Task: estimate the BEEF-vdW result for MgLa2CoC (P4/mmm).
Answer: density of states within about 0.4 eV of the Fermi level 0.723 states/eV per atom

Task: estimate the optB88-vdW result for Nb5SeO (Cmmm).
Answer: calculated band gap 0.00 eV

Task: estimate the r2SCAN+D4 result for Rb2CaZn2Se3S (Cm).
Answer: volume 27.0 Å³ per atom

Task: estimate the vdW-DF-cx result for the (110) surface of BaLa3 (P4/mmm) (13.1 Å film).
Answer: work function 1.40 eV

Task: estimate the HSE06 result for a sodium atom occupying a magnesium lattice site (NaMg) in murdochite-type Mg6MnO8 (4.17% Na doping).
Answer: calculated widest gap near the Fermi level 3.594 eV, calculated gap between filled and empty levels 0.195 eV, net spin moment of the cell 11 μB and largest spin moment on one atom 2.799 μB

Task: estimate the r²SCAN result for a neutral missing scandium atom (VSc) (14-fold site) in Sc9Ga3O2 (P-3m1) (28-site supercell).
Answer: density of states within about 0.4 eV of the Fermi level 0.820 states/eV per atom

Task: estimate the TASK result for the (0001) facet of Fe2Co2Al (R-3m) (film thickness 8.3 Å).
Answer: work function 3.64 eV

Q: What does WC give for BaCoSeSO8 (Cm)?
A: The magnetic moment is 0.25 μB per atom.

Task: estimate the HSEsol result for Gd2C3 (I-43d).
Answer: density of states within about 0.4 eV of the Fermi level 0.285 states/eV per atom, spin polarisation near the Fermi level -27.82 % and largest spin moment on one atom 7.012 μB

Q: What does r²SCAN give for MnVP2O8F2 (P-1)?
A: The calculated widest gap near the Fermi level is 0.742 eV and the calculated gap between filled and empty levels is 0.742 eV.

Task: estimate the r²SCAN result for TiPd2Au4 (C2/m).
Answer: lattice constant a 9.167 Å, lattice constant b 3.921 Å and lattice constant c 6.423 Å

Q: What does r²SCAN give for a bismuth atom occupying a germanium lattice site (BiGe) (site 1 of 2) in CuGe2P3 (Cc) (1 of 12 replaced)?
A: The calculated gap between filled and empty levels is 0.000 eV.

Q: What does r²SCAN give for ZrTa2N4 (Cmcm)?
A: The density of states within about 0.4 eV of the Fermi level is 0.368 states/eV per atom.

Q: What does r²SCAN give for TiSiO4 (I41/a)?
A: The volume is 8.9 Å³ per atom.

Task: estimate the rVV10 result for a two-dimensional crystal of HfNb2Se6 (C2/m) (1L nanosheet).
Answer: density of states within about 0.2 eV of the Fermi level 0.640 states/eV per atom

Task: estimate the r2SCAN-L result for a neutral Hf-on-Pt antisite in HfPtS2Se2 (P-3m1) (24-atom cell, from the pure elements) (remark: doubtful: it includes the strain energy of another functional's geometry).
Answer: formation energy -2.50 eV

In the lab, AgCl (Fm-3m) shows an electron affinity of 3 eV.
Task: estimate the HISS result for the (110) surface of AgCl (P42/mnm) (22.5 Å film) (remark: doubtful: the cells may differ in a second way, such as a distortion that only some of them made, so their differences needn't come from the stated change).
Answer: electron affinity 4.27 eV

Q: What does PBEsol give for Pb substituting for Si in Mg2LaSi2 (P4/mmm) (1 in 16)?
A: The density of states within about 0.4 eV of the Fermi level is 0.352 states/eV per atom.

Q: What does r2SCAN+D3(BJ)-ATM give for the (110) facet of TiCu2Ga (Fm-3m) (film thickness 4.2 Å)?
A: The density of states within about 0.2 eV of the Fermi level is 0.863 states/eV per atom.

Task: estimate the r²SCAN result for a silicon atom occupying an arsenic lattice site (SiAs) in Ga4N2PAs (Amm2) (1 of 6 replaced).
Answer: lattice constant a 3.468 Å, lattice constant b 7.168 Å, lattice constant c 10.21 Å, mean distance from the doped site to its 4 nearest neighbours 2.378 Å and change in volume per atom -0.417 %

Experiment gives Sc2MnS4 (Fd-3m) an ordered moment of 5.27 μB (cubic spinel, single crystal, for Mn, 1.38 K, single-crystal neutron diffraction refinement).
Task: estimate the TM result for Sc2MnS4 (Fd-3m) (remark: not the ground state).
Answer: largest spin moment on one atom 4.286 μB

Q: What does TASK give for a cadmium atom occupying a silicon lattice site (CdSi) (site 2 of 2) in SiO2 (Ibam) (16.7% Cd doping)?
A: The reflectance at 589 nm is 6.659 %, the refractive index at 589 nm is 1.450, the extinction coefficient at 589 nm is 0.460, the refractive index at 193 nm is 1.547 and the extinction coefficient at 193 nm is 0.004.

Q: What does PBEsol give for Cd substituting for Li in LiBa2AgP2 (P-6m2) (1 in 4)?
A: The substitution energy is 0.95 eV.

Q: What does r²SCAN give for Hf substituting for In (10-fold site) in tetragonal InTe (I4/mcm) (1 in 16)?
A: The lattice constant a is 8.263 Å and the lattice constant c is 7.389 Å.